Crystal & Space group & Case & Method & Remark & Result & lab value \\
\hline
tetragonal beryllium sulfate & I$\bar{4}$, No. 82 & - & r2SCAN+rVV10 & - & cohesive energy 5.08 eV per atom & - \\
AlB2-type titanium diboride & - & - & BLYP & - & volume 9 Å³/atom & volume 8.55 Å³/atom (diffraction) \\
almandine (Fe$_3$Al$_2$Si$_3$O$_{12}$) & - & - & r2SCAN+U & - & energy of formation -2.7 eV/atom & formation enthalpy -5261.3 kJ/mol (almandine, 298 K) \\
orthorhombic HgCdSBr & Cmmm, No. 65 & geometry: r2SCAN-rVV10 & HSE06 & - & calculated band gap 0.0 eV & HgCdSBr (orthorhombic): band gap 2.41 eV \\
EuMnO3 & Pnma & - & HSEsol & - & lattice constant a 5.830 Å; lattice constant b 7.342 Å; lattice constant c 5.309 Å & a = 5.866, b = 7.448, c = 5.34 Å (diffraction, on the paper's own axes) \\
ZrW2O8 & P213 & - & r2SCAN+D4 & - & volume 18 Å³/atom & volume 17.44 Å³/atom (diffraction) \\
orthorhombic potassium perchlorate & - & - & r2SCAN+D4 & - & energy of formation -0.8 eV/atom & formation enthalpy -432.75 kJ/mol (298 K) \\
LuNi2B2C & I4/mmm & - & MS2 & - & longitudinal speed of sound 6.04 km/s; transverse speed of sound 3.12 km/s; Debye temperature 471 K & Debye temperature 360 K (calorimetric, specific heat) \\
NdFeO3 & Pnma & on the r2SCAN+U structure & LC-ωPBE & 4f levels left out & calculated band gap 8.9 eV & optical gap 2.06 eV (orthorhombic) \\
RbSb & P212121 & - & rVV10 & - & lattice constant a 7.297 Å; lattice constant b 7.340 Å; lattice constant c 12.852 Å & a = 7.197, b = 7.315, c = 12.815 Å (diffraction, on the paper's own axes) \\
rock-salt BaS & Fm-3m & - & HSEsol & - & isotropic shear modulus 27.1 GPa; isotropic Young's modulus 68.4 GPa; isotropic Poisson's ratio 0.261; elastic constant C11 106 GPa; elastic constant C12 18.4 GPa; elastic constant C13 18.4 GPa & - \\
orthorhombic neodymium(III) telluride & Pnma, No. 62 & geometry: r2SCAN-rVV10 & DD-RSH-CAM & 4f levels left out & calculated least direct gap 0.34 eV & Nd2Te3 (Th3P4 type, I-43d): band gap 0.6 eV \\